Simulation summary

When gallium(II) sulfide (GaS) [R3̄m, #166] (-3% uniaxial deformation along [11̄00]) is calculated with GW (G0W0 from PBE), the calculated smallest direct gap is 2.748 eV. Experiment gives GaS (3-layer polytype, R-3m) a band gap of 2.55 eV (film, room-temperature photoluminescence).

We ran r2SCAN on TiCoAl2 [Fm-3m] (remark: without LO-TO splitting) and found that its top optical phonon is 367 cm-1.

When cobalt (Co) [Fm3̄m, #225] (alternating spin-up and spin-down (111) planes) is calculated with PBEsol, the density is 9.947 g/cm³ and the mean distance to the nearest neighbour is 2.405 Å. Measurements on Co (fcc, Fm-3m) find a density of 8.8 g/cm³ (298 K).

When ordered AlP₀.₅As₀.₅ [P4̄m2, #115] (in the Ga₂PAs lattice) is calculated with PBEsol, the mean distance to the nearest neighbour is 2.388 Å and the mean distance from the Al site to its 4 nearest neighbours is 2.402 Å.

We ran MEAM (force field) on MnFe₄Co₃ [Pm, #6] (remark: without LO-TO splitting) and found that its top optical phonon is 311 cm-1.

When ordered Ge₁.₅Si₁.₅N₄ [Pm, #6] (applied [100]–[010] shear of +1.5%) is calculated with LDA, the hole mass (harmonic mean over directions) is 1.216 m_e.

When LaLuAl₂O₆ [Pmma, #51] (Pmma ordering, 67% unlike pairs) is calculated with TPSS (remark: doubtful: it includes the strain energy of another functional's geometry), the energy relative to the Imm2 order is 10.48 meV/atom.

When GeSi5C6 [P3m1] is calculated with PBE, the mean electron mass is 0.46 m_e.

When TaNbC2 [P-6m2] is calculated with PBE, the density of states within about 0.2 eV of the Fermi level is 0.450 states/eV per atom and the mean Fermi velocity is 5.910 10⁵ m/s.

We ran PET-MAD-S 1.6 (machine-learned potential) on nickel disilicide (NiSi₂) [Fm3̄m, #225] (remark: without LO-TO splitting) and found that its top optical phonon is 329 cm-1.

When SrScC₄ [C2/m, #12] is calculated with PET-OMat-S (machine-learned potential), the energy of formation is -0.08 eV/atom.

When Ni₃Ga [Pm3̄m, #221] is calculated with PBEsol, the density of states within about 0.2 eV of the Fermi level is 0.966 states/eV per atom, the mean Fermi velocity is 2.283 10⁵ m/s, the spin polarisation near the Fermi level is -36.31 % and the largest spin moment on one atom is 0.250 μB.

We ran PBE on HgGaSe₂ [I4̄2m, #121] (remark: doubtful: the gap is so narrow that the bands may be inverted) and found that its mean electron mass is 0.18 m_e.

We ran PBEsol on ordered Sc₀.₅Ga₀.₅N [P3m1, #156] (remark: doubtful: it includes the strain energy of another functional's geometry) and found that its energy of formation is -1.08 eV/atom.

We ran rev-vdW-DF2 on B₆N₅P [Cm, #8] (under biaxial strain of +1.6% in the (001) plane) and found that its lattice constant a is 13.35 Å, its lattice constant b is 2.616 Å, its lattice constant c is 8.125 Å, its density is 2.133 g/cm³, its mean distance to the nearest neighbour is 1.492 Å and its shortest distance from B to its first shell of neighbours is 1.421 Å.

We ran PBEsol on PdNi₃Sn₄ [Pm, #6] (under biaxial strain of +3% in the (100) plane) and found that its density of states within about 0.2 eV of the Fermi level is 0.366 states/eV per atom and its mean in-plane stress, positive in tension is 0.551 GPa.

We ran PET-OMat-S+D3(BJ) (machine-learned potential) on CdI2-type magnesium bromide [P3̄m1, #164] (under biaxial strain of -1% in the (0001) plane) and found that its energy relative to the unstrained cell is 1.330 meV/atom and its mean in-plane stress, positive in tension is -0.817 GPa.

We ran PET-OMat-S (machine-learned potential) on Ru4GeSi3 [R3] and found that its shear modulus (Hill average) is 83.29 GPa, its Young's modulus (Hill average) is 217.6 GPa, its elastic constant C11 is 321.6 GPa, its elastic constant C12 is 133.6 GPa, its elastic constant C13 is 110.4 GPa and its elastic constant C33 is 334.2 GPa.

When Zn3As2O8 [C2/c] is calculated with vdW-DF2 (remark: doubtful: it includes the strain energy of another functional's geometry), the energy of formation is -1.35 eV/atom.

We ran LDA on ordered CdSn₀.₅Si₀.₅O₃ [Fm3̄m, #225] (remark: doubtful: it includes the strain energy of another functional's geometry) and found that its energy of formation is -1.82 eV/atom.

We ran PBEsol on Ba₂CaAs₂ [Cmc2₁, #36] and found that its density is 4.455 g/cm³, its mean distance to the nearest neighbour is 3.030 Å, its lattice constant a is 4.709 Å, its lattice constant b is 17.82 Å, its lattice constant c is 8.252 Å and its mean distance from the Ca site to its 4 nearest neighbours is 2.912 Å.

When ordered PbTe₀.₅S₀.₅ [R3̄m, #166] is calculated with LDA, the volume is 28.8 Å³/atom.

We ran PBE on HfMoN₂ [P6̄m2, #187] and found that its energy of formation is -0.86 eV/atom.

We ran LDA on TlInTe₃ [R3m, #160] and found that its elastic constant C33 is 69.14 GPa, its elastic constant C44 is 6.40 GPa and its Poisson's ratio (Hill average) is 0.397.